First-principles data

r²SCAN predicts that orthorhombic Ga$_3$Cu$_2$Ho$_3$ (space group Cmcm) has a volume of 20 Å³/atom.
As measured, NiSO4 (Cmcm) has a volume of 10.68 Å³/atom (diffraction). r2SCAN+U+rVV10 gives orthorhombic NiSO$_4$ (nickel(II) sulfate) (space group Cmcm) a volume of 11 Å³/atom.
When Ba2MgWO6 (Fm-3m) is measured, the volume is 13.32 Å³/atom (diffraction). r2SCAN+U predicts that double perovskite Ba2MgWO6 (space group Fm-3m) has a volume of 13 Å³/atom.
r2SCAN+D4 predicts that monoclinic TiZrTe$_4$ (space group P2/m) has a volume of 30 Å³/atom.